Computed values

- wurtzite AlN (P63mc), +1% uniaxial strain along [11-20]: PBEsol average electron effective mass 0.30 m₀
- Na₇LiS₄ (P4̄3m): PBEsol average electron effective mass 0.29 m₀
- Cd₃S₂Se (I4̄m2): PBEsol+D3(BJ) average electron effective mass 0.09 m₀
- InScN2 (P3m1): PBE average electron effective mass 0.21 m₀
- GaAlN₂ (R3̄m): PBEsol average electron effective mass 0.32 m₀
- YSc2GaN4 (Cmmm): PBEsol average electron effective mass 0.21 m₀
- Bi₂O₂Se (I4/mmm), under biaxial strain of +0.75% in the (001) plane: PBE average electron effective mass 0.16 m₀ [measured: unstrained Bi2O2Se (body-centred tetragonal, I4/mmm): electron mass 0.14 m_e (single crystal, in the basal plane, 10 K, ARPES)]
- ScAl₂N₃ (P3m1), uniaxially strained by +1% along [0001]: PBE+D2 average electron effective mass 1.18 m₀
- HfSnC₂ (P4̄m2): r2SCAN average electron effective mass 0.31 m₀
- MgZnO2 (P-6m2), -3% biaxial strain in the (0001) plane: PBEsol average electron effective mass 0.25 m₀
- zinc-blende SiGe (F4̄3m), P = 1 GPa: LDA average electron effective mass 0.26 m₀
- zinc-blende CuI: GLLB-SC average electron effective mass 0.17 m₀ [measured: electron mass 0.3 m_e (from emission band temperature shift, exciton-electron collision emission)]
- c-BN, uniaxially strained by +1.2% along [110]: non-SCC DFTB (tight binding) average electron effective mass 0.53 m₀
- GaBAsSb (R3m): PBEsol average electron effective mass 0.29 m₀
- AlBNP (P3m1): LDA average electron effective mass 0.42 m₀
- cubic BAs (F-43m): GLLB-SC average electron effective mass 0.29 m₀
- CsBrF₆ (R3̄): r2SCAN (remark: doubtful) average electron effective mass 3.15 m₀
- Na3Sc2InS6 (C2/m): LDA average electron effective mass 0.63 m₀
- GaB₂N₂P (I4̄m2), under biaxial strain of +2.4% in the (001) plane: PBEsol average electron effective mass 0.41 m₀
- monoclinic ZrO₂: PBEsol average electron effective mass 1.40 m₀
- T2-MgAl₂C₂ (P3̄m1), under biaxial strain of +1.6% in the (112̄0) plane: PBEsol average electron effective mass 0.36 m₀
- ZnCS3 (R-3c): RPBE average electron effective mass 0.42 m₀
- zinc-blende ZnSe (F-43m), +1.5% biaxial strain in the (001) plane, other dimensions held: r2SCAN+D3(BJ) average electron effective mass 0.12 m₀ [measured: unstrained ZnSe (F-43m): electron mass 0.13 m_e]
- zinc-blende CdTe, under biaxial strain of -0.5% in the (110) plane: PBE average electron effective mass 0.06 m₀ [measured: unstrained CdTe (F-43m): electron mass 0.1 m_e (298 K)]